Calculated properties

| Formula | Space group | System | Theory | Remark | Result | expt. |
|---|---|---|---|---|---|---|
| tetragonal Al7 As2 P2 Sb3 | I-4m2, tetragonal | - | HSE06 | - | calculated band-gap energy 1.51 eV | - |
| Ru7Ir | Cmm2 | - | r2SCAN | - | theoretical density 13.76 g cm⁻³; average nearest-neighbor distance ⟨d_NN⟩ 2.644 Å; unit-cell parameter a 5.418 Å; lattice parameter b 8.549 Å; lattice constant c 4.688 Å; average distance from the Ir site to its 12 nearest neighbors 2.680 Å | - |
| rocksaline MgMoN2 | - | +0.8% biaxial strain in the (11-20) plane | r2SCAN | - | average volume per atom 9.8 Å^3/atom | unstrained MgMoN2 (P63/mmc): volume 9.68 Å³/atom (298 K, diffraction) |
| delafossite PdCoO2 | R-3m, rhombohedral | +0.8% biaxial strain in the (10-10) plane | HSEsol+SOC | - | electronic density of states near the Fermi level (within about 0.2 eV) 0.075 states/eV per atom; E(ε) − E(0) 2.313 meV atom⁻¹; average in-plane normal stress (+ tensile, − compressive) 4.636 GPa | - |
| hexagonal Ga1 Hf4 In1 N2 | P-6m2, hexagonal | - | SevenNet-0 (machine-learned potential) | - | average volume per atom 16.4 Å^3/atom | - |
| rhombohedral Lu1 O6 Pd1 Y1 Zn1 | R3, rhombohedral | - | WC | - | enthalpy of formation -2.18 eV/atom | - |
| orthorhombic Be1 Hg1 Te3 Zn1 | Imm2, orthorhombic | - | PET-OMAD-S (machine-learned potential) | without LO-TO splitting | highest Γ-point phonon frequency 443 cm^-1 | - |
| monoclinic Ag2 Se1 Te2 | C2/m, monoclinic | +3.6% shear strain between [100] and [010] | HSE06 | without LO-TO splitting | highest Γ-point phonon frequency 200 cm^-1 | - |
| cubic Cu3 S4 Sb1 | P-43m, cubic | -2.4% uniaxial strain along [111] | HSE06 | - | E(ε) − E(0) 3.792 meV atom⁻¹; longitudinal stress in uniaxial tension (+) or compression (−) -2.544 GPa | - |
| rhombohedral Al2 Bi3 Ga3 P2 | R3m, rhombohedral | - | HSE06 | - | electronic density of states near the Fermi level (within about 0.2 eV) 0.024 states/eV per atom | - |
| TiSi3C4 | P3m1 | - | PBEsol | - | electron effective mass 1.03 mₑ | - |
| tetragonal Ni1 Ti1 Zr1 | I4mm, tetragonal | - | vdW-DF3-opt2 | - | electronic density of states near the Fermi level (within about 0.2 eV) 1.115 states/eV per atom; Fermi-surface average of v_F 2.446 10⁵ m/s | - |
| tetragonal Au1 Ni1 | P4/nmm, tetragonal | at 4 GPa | EAM (force field) | - | average volume per atom 13.7 Å^3/atom | - |
| tetragonal Cu1 Ni1 Rh1 | P4mm, tetragonal | - | PBEsol | - | second-order elastic constant C13 191.3 GPa; second-order elastic constant C33 250.0 GPa; second-order elastic constant C44 127.1 GPa; maximum atom-resolved spin moment 0.622 μ_B; Poisson's ratio (Voigt–Reuss–Hill average) 0.334; longitudinal sound velocity v_l (polycrystalline) 5.599 km s⁻¹ | - |
| cubic F6 Hf1 V1 | Fm-3m, cubic | - | SCAN | - | maximum atom-resolved spin moment 2.681 μ_B | - |
| tetragonal Ge2 Nb1 Ta2 Zr1 | I4mm, tetragonal | - | WC | doubtful: it includes the strain energy of another functional's geometry | enthalpy of formation -0.52 eV/atom | - |
| CsRbSF6 | P3m1 | - | r2SCAN | - | frequency of the lowest Γ-point optical mode (negative values denote imaginary frequencies) 57.10 cm^-1 | - |
| MgSc2CSb | P4/mmm | - | r2SCAN | - | unit-cell parameter a 4.554 Å; lattice constant c 4.345 Å; theoretical density 4.571 g cm⁻³; average nearest-neighbor distance ⟨d_NN⟩ 2.409 Å | - |
| VNi | P4/mmm | - | LDA | - | frequency of the lowest Γ-point optical mode (negative values denote imaginary frequencies) 208.4 cm^-1 | - |
| wurtzite InP | P63mc, hexagonal | +1.5% uniaxial strain along [1-100] | HSE06 | - | calculated band-gap energy 1.37 eV | InP (P63mc): band gap 1.42 eV (nanostructure, 300 K, photoluminescence) |
| Cu3Si2 | R-3m | - | PET-OMAD-S (machine-learned potential) | - | frequency of the lowest Γ-point optical mode (negative values denote imaginary frequencies) 89.36 cm^-1 | - |
| trigonal Bi2 In2 Se5 | P-3m1, trigonal | -3% biaxial strain in the (0001) plane | BEEF-vdW | - | E(ε) − E(0) 10.85 meV atom⁻¹; average in-plane normal stress (+ tensile, − compressive) -2.105 GPa | - |
| rhombohedral H1 I1 O1 Zr1 | R-3m, rhombohedral | at 2 GPa | PET-OMAD-S+D3(BJ) (machine-learned potential) | without LO-TO splitting | highest Γ-point phonon frequency 1314 cm^-1 | - |
| SnGe2Se6 | C2/c | - | OFR2 | doubtful: it includes the strain energy of another functional's geometry | enthalpy of formation -0.24 eV/atom | - |
| orthorhombic Cd1 O3 Zn2 | Immm, orthorhombic | - | PBEsol | - | average volume per atom 10.8 Å^3/atom | - |
| CdI2-type HfS2 | - | +2.4% uniaxial strain along [1-100] | M05 | - | calculated direct gap E_g,dir 3.626 eV | - |
| rhombohedral Mo1 V6 | R-3, rhombohedral | - | r2SCAN | without LO-TO splitting | highest Γ-point phonon frequency 257 cm^-1 | - |
| cubic In5 Mg3 Ni4 | P-43m, cubic | - | PBEsol | - | average volume per atom 18.8 Å^3/atom | - |
| YCuS2 | P2/m | - | PBEsol | - | frequency of the lowest Γ-point optical mode (negative values denote imaginary frequencies) 91.61 cm^-1 | - |
| Y5Ta2O12 | C2/m | - | r2SCAN | - | highest Γ-point phonon frequency of the simulation cell 770.6 cm^-1 | - |
| rhombohedral C1 Hf1 N1 Ti1 | R3m, rhombohedral | at 7.5 GPa | PET-OMat-S (machine-learned potential) | - | average volume per atom 10.7 Å^3/atom | - |
| tetragonal rutile SnO2 | - | +1.6% uniaxial strain along [110] | PET-OMat-S (machine-learned potential) | without LO-TO splitting | highest Γ-point phonon frequency 691 cm^-1 | unstrained SnO2 (rutile, P42/mnm): highest zone-centre phonon 779.2 cm⁻¹ (powder, Raman) |